Computed values

According to PET-OMAD-S (machine-learned potential), cesium sodium yttrium chloride (Cs2NaYCl6) (Fm-3m, No. 225) has a volume of 30.3 Å³/atom. In experiments on it, the volume is 30.97 Å³/atom (diffraction).